Simulation summary

Q: What does DFT-PBE give for LaBiFe2O6 (space group R3) (+2% (0001) biaxial strain)?
A: The strain normal to the (0001) plane is -1.552 %.

Task: estimate the DFT-PBE result for Ti3SiO8 (space group C2/m) (+1.6% equibiaxial strain in (001), other strain components zero) (remark: doubtful).
Answer: energy relative to the unstrained cell 7.817 meV/atom

Q: What does DFT-PBEsol give for MgCdSSe (space group R3m) (+2.25% uniaxial deformation along [11-20], cell otherwise fixed)?
A: The hole mass (harmonic mean over directions) is 0.405 m_e, the energy relative to the unstrained cell is 2.948 meV/atom and the uniaxial stress, positive in tension is 1.799 GPa.

Task: estimate the DFT (r2SCAN) result for Hg2STe (space group P3m1) (-2% (0001) biaxial strain).
Answer: calculated band gap 0.00 eV

Q: What does DFT-PBE give for Mn2Ir4HgGe (space group R-3m)?
A: The magnetic moment is 1.02 μB per atom.

As measured, Cd3ZnO4 (alloy, Fm-3m) has an optical gap of 2.8 eV.
Q: What does DFT-PBE give for Cd3ZnO4 (space group P-43m)?
A: The calculated band gap is 0.00 eV.

Q: What does revTPSS give for In2GaAs3 (space group I-4m2)?
A: The volume is 26.6 Å³ per atom.

Task: estimate the DFT-PBE result for SnGe4Si (space group P3m1) (-1.5% biaxial strain in the (11-20) plane).
Answer: strain normal to the (11-20) plane 0.839 %